Calculated properties

Within vdW-DF-cx, Mg₃P₄Sb₂ (space group P4̄3m, cubic) is found to have a density of states within about 0.4 eV of the Fermi level of 0.249 states/eV per atom.

Within r2SCAN meta-GGA, NaNbO₃ (space group Amm2, orthorhombic) is found to have a volume of 12.4 Å³ per atom. As measured, NaNbO3 (Pbcm) has a volume of 11.88 Å³/atom (diffraction).